DFT results

According to DD-r²SCANH, AuCuK2O4 [Amm2, no. 38] (fixed Rb2CuAuO4 cell) has a theoretical smallest direct gap of 4.400 eV.

At the sX-LDA level, platinum pernitride [Pa-3, no. 205] (uniaxially strained by +0.75% along [001]) shows a theoretical smallest direct gap of 2.014 eV.

According to r²SCAN+rVV10, ZnSr2I6 [C2/m, no. 12] has a theoretical smallest direct gap of 2.497 eV.

According to r²SCAN+D3(BJ), arsenic trioxide [P31c, no. 159] (P = 2.5 GPa) has a theoretical smallest direct gap of 3.156 eV. Experiment gives As2O3 (monoclinic, P21/c) at ambient pressure a band gap of 4.0 eV.

According to AM05, CaBeF4 [I41/a] (+1.8% shear strain between [110] and [001]) has a theoretical smallest direct gap of 8.207 eV.

According to rVV10, sulfur mononitride [P2_1/c, no. 14] (P = 1.5 GPa) (remark: doubtful: a label or description may not fit the structure that was computed) has a theoretical smallest direct gap of 2.260 eV.

According to DFT-LDA, Mo2YLaN6 [Pm, no. 6] (uniaxially strained by +2.4% along [001]) has a theoretical smallest direct gap of 1.177 eV.

According to BLYP, CuLuO2 [R-3m, no. 166] (under biaxial strain of +2% in the (10-10) plane) has a theoretical smallest direct gap of 2.789 eV.

At the HSE12s level, B5PAs2Sb2 [Imm2, no. 44] shows a theoretical smallest direct gap of 0.958 eV, a hole mass (harmonic mean over directions) of 0.227 m_e, a shear modulus (Hill average) of 125.1 GPa, a Young's modulus (Hill average) of 286.9 GPa, a Poisson's ratio (Hill average) of 0.147 and a Vickers hardness (empirical estimate) of 18.89 GPa.

According to HSE, GaRbAsH [P3m1, no. 156] (fixed RbAlAsH cell) has a theoretical smallest direct gap of 1.728 eV.

At the mTASK level, TeP2O6F2 [P-3, no. 147] (under biaxial strain of +0.5% in the (0001) plane) shows a theoretical smallest direct gap of 5.153 eV.

At the HSEsol level, Li2O [P42/mnm] shows a theoretical smallest direct gap of 5.064 eV.

At the HSE level, GaInNa2Se4 [I-42m, no. 121] shows a theoretical smallest direct gap of 1.911 eV.

According to PBE0, AlLaLi2O4 [I-42m, no. 121] (+2.4% biaxial strain in (110), no Poisson relaxation) has a theoretical smallest direct gap of 7.241 eV.

At the r²SCAN+SOC level, ordered Ba0.75Sr0.25C2 [C2, no. 5] shows a theoretical smallest direct gap of 2.641 eV.

According to HSE, GaB2NAs2 [P3m1, no. 156] has a theoretical smallest direct gap of 0.865 eV.

At the evGW0@r²SCAN level, ZnHg2MgTe4 [P3m1, no. 156] (shear strain of +1.12% between the [11-20] and [0001] directions) shows a theoretical smallest direct gap of 0.887 eV.

At the HSE level, Zn4PbSSe4 [R3m, no. 160] shows a theoretical smallest direct gap of 1.782 eV and a hole mass (harmonic mean over directions) of 0.447 m_e.

At the DFT-LDA level, PtSeSO8 [Cm] (+1.6% biaxial strain in the (010) plane, other dimensions held) shows a theoretical smallest direct gap of 1.812 eV.

At the PBE0-1/3 level, ordered AlP0.75Sb0.25 [P3m1, no. 156] (fixed Ga4P3Sb cell) shows a theoretical smallest direct gap of 2.276 eV.

According to r²SCAN+SOC, ordered Hg0.25Zn0.75S [R3m, no. 160] has a theoretical smallest direct gap of 1.260 eV.

According to HISS, beta-TaNO has a theoretical smallest direct gap of 3.965 eV. Measurements on it find a smallest direct gap of 2.67 eV (powder, optical).

At the PBE0 level, SrBaLi2P2 [P-3m1, no. 164] shows a theoretical smallest direct gap of 2.512 eV.

According to mBEEF, RhHfAs [F-43m, no. 216] (fixed TiRhAs cell) has a theoretical smallest direct gap of 1.243 eV.

According to DD-RSH-CAM, HgMgC4N4S4 [I-4, no. 82] (fixed CdHgC4N4S4 cell) has a theoretical smallest direct gap of 5.255 eV.

According to rSCAN, MgMoN2 [P63/mmc] (-3% biaxial strain in the (10-10) plane) has a theoretical smallest direct gap of 1.488 eV.

According to BLYP, Zn3CdMg2Se6 [P3m1, no. 156] (fixed Mg2CdZn3S6 cell) has a theoretical smallest direct gap of 1.609 eV.

According to r²SCAN0+SOC, sodium tungstate [I-42m, no. 121] has a theoretical smallest direct gap of 7.576 eV.

At the mBJ level, HgCd4SeTe4 [I-4, no. 82] shows a theoretical smallest direct gap of 1.336 eV.

At the HSE level, AlIn4AgSe8 [P-42m, no. 111] shows a theoretical smallest direct gap of 1.502 eV.

At the HSE06+D3 level, CdI2-type nickel dioxide (shear strain of +3% between the [11-20] and [0001] directions) shows a theoretical smallest direct gap of 2.819 eV, an energy relative to the unstrained cell of 0.149 meV/atom and a shear stress of 0.164 GPa.

According to GW (G₀W₀@HSE06), In5P3AsSb [Cm, no. 8] (under biaxial strain of +0.75% in the (001) plane) has a theoretical smallest direct gap of 0.761 eV.